GGA-PBE run on Pb2YGe2 [P-3m1] finished: energy of formation = -0.3 eV/atom
LDA run on Al4PtCoCu2 [Cmmm] finished: net moment = 0.0 μB/atom
GW (G0W0@PBE) run on hexagonal La2O3 [P-3m1], +1.6% biaxial strain in the (0001) plane finished: computed smallest direct gap = 5.275 eV; vs experimental value: La2O3 (C-form, Ia-3): optical gap = 5.6 eV (film, onset of strong absorption, UV absorption edge)
GGA-PBEsol run on orthorhombic tridymite (SiO2) [C222_1], +1.5% biaxial strain in the (001) plane finished: volume = 16 Å³/atom; vs experimental value: unstrained SiO2 (C2221): volume = 15.08 Å³/atom (diffraction)
r²SCAN run on YInAlGaO6 [R3], +1% biaxial strain in the (0001) plane finished: lattice constant a = 5.326 Å, lattice constant c = 13.17 Å, density = 6.104 g/cm³, mean distance to the nearest neighbour = 1.976 Å, shortest distance from In to its first shell of neighbours = 2.147 Å, longest distance from In to its first shell of neighbours = 2.291 Å
GGA-PBEsol run on ZrHf2C3 [C2/m] finished: volume = 12 Å³/atom
r²SCAN run on NiCo2Ag [Pmm2] finished: net moment = 1.1 μB/atom
SevenNet-0 (machine-learned potential) run on BiCaSr [I4/mmm] finished: shear modulus (Hill average) = 9.57 GPa, Young's modulus (Hill average) = 25.33 GPa, elastic constant C11 = 33.23 GPa, elastic constant C12 = 16.73 GPa, elastic constant C13 = 16.73 GPa, elastic constant C33 = 53.29 GPa
SevenNet-0 (machine-learned potential) run on SnCuNa [P6_3/mmc] (remark: doubtful: it relaxed to a cell whose proportions differ from the given one's by over 8%) finished: elastic constant C44 = 15.37 GPa, Poisson's ratio (Hill average) = 0.365, longitudinal speed of sound in a polycrystal = 3.840 km/s, transverse speed of sound in a polycrystal = 1.773 km/s, elastic Debye temperature = 220.0 K
SevenNet-0 (machine-learned potential) run on Mo2S3Te, 2D sheet, +3% biaxial strain in its plane finished: energy relative to the unstrained cell = 21.76 meV/atom, mean in-plane stress, positive in tension = 3.548 N/m
PBE0@PBE run on AlInO3 [R3c], +1.5% biaxial strain in the (0001) plane, other dimensions held finished: computed smallest direct gap = 4.332 eV
GGA-PBE run on Zn2CdO3 [P6_3mc], on the lattice of MgZn2O3 finished: mean distance to the nearest neighbour = 1.959 Å, mean distance from the Cd site to its 4 nearest neighbours = 2.119 Å
GGA-PBEsol run on tetragonal FeBiO3 (remark: not the ground state) finished: volume = 13 Å³/atom; vs experimental value: FeBiO3 (R3c): volume = 12.36 Å³/atom (296 K, diffraction)
GGA-PBEsol run on TiHfPb2O6 [R3m] finished: energy of formation = -2.5 eV/atom
GGA-PBE run on MoWO6 [P4mm], at 1.5 GPa finished: lattice constant a = 5.323 Å, lattice constant c = 4.020 Å, density = 5.478 g/cm³, mean distance to the nearest neighbour = 1.821 Å, shortest distance from O to its first shell of neighbours = 1.716 Å, longest distance from O to its first shell of neighbours = 1.909 Å
PBE0@PBE run on K2BiSbO6 [R3], -3% biaxial strain in the (10-10) plane finished: computed smallest direct gap = 3.718 eV